At the r2SCAN meta-GGA level, the Ga2CuAsS2(001) surface (I-4m2, tetragonal) (remark: on (001), C next to Cu, H to S) shows a CH4 dissociated-state energy with the fragments next to each other (r2SCAN meta-GGA) of 2.01 eV.
Experiment gives Ta5TiC6 (alloy, Fm-3m) a Young's modulus of 544 GPa. At the r2SCAN meta-GGA level, Ta5TiC6 (C2/m, monoclinic) shows a modulus of rigidity (G) of 230 GPa and a Young's modulus (Y) of 560 GPa.
According to r2SCAN meta-GGA, the GaPdTi6N2(111) surface (Fm-3m, cubic) has a surface energy γ of 2.3 J/m^2.
According to r2SCAN meta-GGA, the Sn2Zr(111) surface (Fddd, orthorhombic) (slab: large) has an O adsorption energy (r2SCAN) of -1.35 eV.
At the r2SCAN+rVV10 level, Zn2Li3SbO6 (C2/m, monoclinic) shows a volume per atom of 9 Å^3/atom.
At the r2SCAN meta-GGA level, Zr2Y3N4 (P-3m1, trigonal) shows a magnetic moment per atom of 0.0 μB/atom.
According to r2SCAN+rVV10, BiTl (P21/m, monoclinic) has a ρ of 11.08 g/cc, an energy relative to competing phases of 24 meV atom⁻¹, an atomization energy per atom of 2.45 eV atom⁻¹ and a DOS at the Fermi level of 0.50 per eV per atom.
According to the study of a defect (r2SCAN, against HSE06's band edges), an interstitial H atom in orthorhombic lead zirconium oxide has a formation energy of the defect with the Fermi level at mid-gap, under growth conditions that favour it of 0.76 eV.